DFT results

Task: estimate the PET-OMat-S+D3(BJ) (machine-learned potential) result for Al2SeS (P-6m2).
Answer: volume 23 Å³/atom

Q: What does DFT-PBEsol give for NaNbO3 (R3c) (+0.8% biaxial strain in the (0001) plane)?
A: The calculated smallest direct gap is 2.679 eV.
In experiments on unstrained NaNbO3 (Pbcm), the smallest direct gap is 4.45 eV (295 K, spectroscopic ellipsometry).

Task: estimate the DFT-PBEsol result for K2MgF4 (I4/mmm).
Answer: bulk modulus 51 GPa

Task: estimate the DFT-PBE result for tetragonal Ca<sub>2</sub>FeTaO<sub>6</sub> (P4/mmm).
Answer: density 5.575 g/cm³, mean distance to the nearest neighbour 2.083 Å, lattice constant a 3.917 Å, lattice constant c 8.017 Å and mean distance from the Ca site to its 12 nearest neighbours 2.807 Å

Q: What does GW (G0W0@PBEsol) give for orthorhombic GaAlN<sub>2</sub> (Pmn2<sub>1</sub>) (under 6 GPa pressure)?
A: The calculated band gap is 4.7 eV.

Q: What does DFT-PBEsol give for monoclinic PdNi<sub>3</sub>Sn<sub>2</sub>Si<sub>2</sub> (Pm) ((001)-plane biaxial strain: -0.5%)?
A: The lattice constant a is 5.245 Å, the lattice constant b is 3.609 Å, the lattice constant c is 6.338 Å, the density is 7.974 g/cm³, the mean distance to the nearest neighbour is 2.359 Å and the shortest distance from Si to its first shell of neighbours is 2.252 Å.

Task: estimate the PBE0@PBE result for Pb3AsPO8 (R3m) (at 2 GPa).
Answer: calculated band gap 5.2 eV

Q: What does DFT (LDA) give for TiSi2O6 (C222) (+2.4% biaxial strain in the (100) plane, other dimensions held)?
A: The hole mass (harmonic mean over directions) is 2.181 m_e and the mean in-plane stress, positive in tension is 5.819 GPa.